ZnPtF6 (P-31c, no. 163) by r²SCAN → bulk modulus 52 GPa
Zr2PTe2 (R-3m) by r2SCAN+rVV10 → bulk modulus 45 GPa
Ag5Ni2F12 (C2/m) by r2SCAN+U → bulk modulus 54 GPa
TiCr2Al5 (I4/mmm, no. 139) by r²SCAN → bulk modulus 108 GPa
MgCuAgAu (F-43m) by r²SCAN → bulk modulus 109 GPa
EuIrGe3 (I4mm, no. 107) by r²SCAN → bulk modulus 102 GPa [experiment: bulk modulus 101.4 GPa (powder, synchrotron XRD in neon)]
Ba5Y8Mn4O21 (I4/m, no. 87) by r2SCAN+U → bulk modulus 124 GPa
IrZn2 (Cmcm, no. 63) by r²SCAN → bulk modulus 183 GPa
YTiC2 (P6_3/mmc, no. 194) by r²SCAN → bulk modulus 178 GPa
CrRh4Al3 (Pmmm, no. 47) by r²SCAN → bulk modulus 208 GPa
YFeRuB2 (I-4m2, no. 119) by r²SCAN → bulk modulus 96 GPa
HgCd3Se4 (Pmn21) by r2SCAN+rVV10 → bulk modulus 54 GPa